Computed values

Q: What does PBE+D3 give for gallium(III) nitride(10-10) surface (slab thickness = 8.4 Å)?
A: The electron affinity (EA) is 4.0 eV.
Measurements on the (10-10) surface of GaN (P63mc) find an electron affinity of 4.06 eV ((10-10) face, scanning tunnelling spectroscopy in vacuum).

Q: What does HSE give for half-Heusler HfNiSi(110) surface (slab thickness = 6.1 Å)?
A: The calculated energy gap is 0.0 eV.

Task: estimate the AM05 result for intermetallic MoCo(101) surface in P4/mmm, #123 (slab thickness = 12.8 Å) (remark: doubtful: it includes the strain energy of another functional's geometry).
Answer: specific surface energy 3.1 J m⁻²

Task: estimate the LAK result for Mg6SeSTe4 in Cm, #8.
Answer: reciprocal of the direction-averaged inverse hole effective mass 0.377 m_0

Task: estimate the GGA-PBEsol result for S-site N (N_S) (4-fold site) in hexagonal cupric sulfide (dopant: N, 5.56%).
Answer: lattice parameter a 3.702 Å, unit cell dimension c 16.08 Å, ⟨d_NN⟩ (dopant site, 4-fold coordination) 1.896 Å and relative change in volume per atom -2.846 %

Task: estimate the PBEsol+D3 result for an ultrathin sheet of BiSbSe3 in R3m, #160 (1 monolayer) (remark: doubtful).
Answer: electron affinity (EA) 4.9 eV

Q: What does SevenNet-l3i5 (machine-learned potential) give for GaAl5SbAs5 in Pm, #6?
A: The modulus of rigidity (Hill average) is 29.06 GPa, the modulus of elasticity (Hill average) is 75.15 GPa, the Γ-point frequency of the computational cell's topmost phonon branch is 353.8 cm-1, the mixing enthalpy with respect to Pm GaAl5Sb6 and Pm GaAl5As6 is 20.41 meV/atom, the Poisson's ratio ν_H in the Hill approximation is 0.293 and the empirically estimated Vickers hardness is 4.388 GPa.

Q: What does GGA-PBE give for HfZrGe4Si2O16 in C2/m?
A: The electron band mass is 0.38 m_0.